First-principles data

rhombohedral nickel tantalum oxide Ni₅Ta₃O₁₂ (space group R3̄, #148)
functional: r2SCAN
atomic volume: 11 Å^3/atom

triclinic thallium rhenium oxide TlRe₂O₈ (space group P1̄, #2)
functional: r2SCAN+rVV10
atomic volume: 17 Å^3/atom

monoclinic iron platinum phosphide FePtP₆ (space group C2/m, #12)
functional: BEEF-vdW
atomic volume: 16 Å^3/atom

monoclinic Na₃CaTi₄Si₈O₂₄ (space group P2, #3)
functional: r2SCAN
atomic volume: 11 Å^3/atom

Ba3Ge4S (space group I4/mcm)
functional: r2SCAN
atomic volume: 30 Å^3/atom

tetragonal BaTi₂Tc₃ intermetallic (space group P4/nmm, #129)
functional: r2SCAN
atomic volume: 22 Å^3/atom

monoclinic ScMgHf₁₄C₈N₈ (space group Pm, #6)
functional: r2SCAN
atomic volume: 12 Å^3/atom

tetragonal magnesium cadmium sulfide MgCdS₂ (space group I4̄2d, #122)
functional: HSE06
atomic volume: 25 Å^3/atom

alpha-cristobalite GeO2 (space group P41212)
functional: HSE06
atomic volume: 16 Å^3/atom
experiment: GeO2 (P42/mnm): volume = 9.20 Å³/atom (diffraction)

rhombohedral CdTi₄(AsO₄)₆ (space group R3̄, #148)
functional: r2SCAN
atomic volume: 14 Å^3/atom

monoclinic hafnium zirconium nitride HfZr₄N (space group C2/c, #15)
functional: r2SCAN
atomic volume: 20 Å^3/atom

orthorhombic cadmium aluminum tin arsenide CdAl₃SnAs₅ (space group C222, #21)
functional: r2SCAN+rVV10
atomic volume: 25 Å^3/atom

monoclinic CsBa₂La₄Al₃Ti₂Ta₂O₂₂ (space group P2₁/c, #14)
functional: r2SCAN
atomic volume: 13 Å^3/atom

tetragonal Li₄Mg₅Zn₁₆Se₂₁Cl₄ (space group I4̄m2, #119)
functional: r2SCAN
atomic volume: 23 Å^3/atom

Be4Sb5I (space group I-4)
functional: r2SCAN+rVV10
atomic volume: 25 Å^3/atom

trigonal MgAl₃As₃Te (space group P3m1, #156)
functional: r2SCAN+rVV10
atomic volume: 24 Å^3/atom

orthorhombic zinc molybdenum nitride Zn₃MoN₄ (space group Pbca, #61)
functional: r2SCAN
atomic volume: 12 Å^3/atom
experiment: Zn3MoN4 (Pmn21): volume = 12.33 Å³/atom (295 K, diffraction)

CsTi3O6 (space group C2/m)
functional: PBEsol
atomic volume: 14 Å^3/atom

orthorhombic silver gallium telluride Ag₇Ga₆Te₁₃ (space group C222₁, #20)
functional: r2SCAN
atomic volume: 31 Å^3/atom

orthorhombic aluminum tantalum oxide AlTaO₄ (space group Cmmm, #65)
functional: PBE0
atomic volume: 10 Å^3/atom
experiment: AlTaO4 (C2/m): volume = 11.73 Å³/atom (diffraction)

Pt2Br3F5 (space group P2/c)
functional: rev-vdW-DF2
atomic volume: 19 Å^3/atom

inverse spinel Mg₂SnO₄ (space group Imma, #74)
functional: r2SCAN
atomic volume: 12 Å^3/atom

tetragonal Ag₂BeSiTe₄ (space group I4̄, #82)
functional: r2SCAN
atomic volume: 28 Å^3/atom

orthorhombic thallium vanadium oxide TlVO₃ (space group Pnma, #62)
functional: r2SCAN+U+rVV10
atomic volume: 16 Å^3/atom